At the r²SCAN level, Sc3Al5O12 (Ia-3d) shows an average volume per atom of 10 Å3/atom.

According to PBEsol, LuAg2 (I4/mmm) has an average volume per atom of 20 Å3/atom.

According to r²SCAN, Hf3ZnC2 (P63/mmc) has an average volume per atom of 15 Å3/atom.

At the r²SCAN level, C36 Zn2Nb (P63/mmc, hexagonal) shows an average volume per atom of 15 Å3/atom. Experimentally, it has a volume of 15.02 Å³/atom (diffraction).

At the r²SCAN level, thenardite-type Cd2SiO4 (without spin polarization) shows an average volume per atom of 13 Å3/atom.

According to r²SCAN+rVV10, Rh2MnTe4 (C2/m, monoclinic) has an average volume per atom of 24 Å3/atom.

According to r²SCAN, BeLa3Si3 (Imm2, orthorhombic) has an average volume per atom of 24 Å3/atom.

At the PBEsol level, NiHf6Sb2 (P-62m, hexagonal) shows an average volume per atom of 20 Å3/atom.

At the r²SCAN+rVV10 level, cubic perovskite SnBaO3 shows an average volume per atom of 14 Å3/atom. As measured, it has a volume of 13.87 Å³/atom (diffraction).

According to HSE06+D3, HgDyCsTe3 (Cmcm, orthorhombic) has an average volume per atom of 34 Å3/atom.

At the r²SCAN level, o-P2O5 shows an average volume per atom of 13 Å3/atom. Measurements on it find a volume of 12.45 Å³/atom (diffraction).

According to r²SCAN+rVV10, AgCu2Y6 (Immm, orthorhombic) has an average volume per atom of 25 Å3/atom.

According to r²SCAN, Rh6CaAs4 (P-6m2, hexagonal) has an average volume per atom of 16 Å3/atom. Experiment gives it a volume of 15.33 Å³/atom (diffraction).

At the r²SCANh level, chalcopyrite SnMgP2 shows an average volume per atom of 25 Å3/atom.

According to r²SCAN, Nb7Ba8O24 (P-3m1, trigonal) has an average volume per atom of 14 Å3/atom.

According to r²SCAN+rVV10, Co3Sc2Si (P63/mmc, hexagonal) (without spin polarization) has an average volume per atom of 13 Å3/atom. When Co3Sc2Si (P63/mmc) is measured, the volume is 13.96 Å³/atom (diffraction).

At the r²SCAN level, MoWO6 (Amm2, orthorhombic) shows an average volume per atom of 14 Å3/atom.

At the r²SCAN+rVV10 level, Ir2OsTe8 (P-1) shows an average volume per atom of 24 Å3/atom.

According to r²SCAN+rVV10, clausthalite (PbSe) has an average volume per atom of 29 Å3/atom. As measured, PbSe (Fm-3m) has a volume of 28.67 Å³/atom (298 K, diffraction).

At the r²SCAN level, NiY15Se16S16 (P1, triclinic) shows an average volume per atom of 24 Å3/atom.

According to r²SCAN, Ba24Sr11TiO36 (P1) has an average volume per atom of 20 Å3/atom.

According to r²SCAN, Co2CaSi3 (I4/mmm, tetragonal) has an average volume per atom of 15 Å3/atom.

At the r²SCAN level, Ho6CoSb2 (P-62m) shows an average volume per atom of 26 Å3/atom.

According to r²SCAN, Al3Pt4Ca2 (Cmce, orthorhombic) has an average volume per atom of 18 Å3/atom.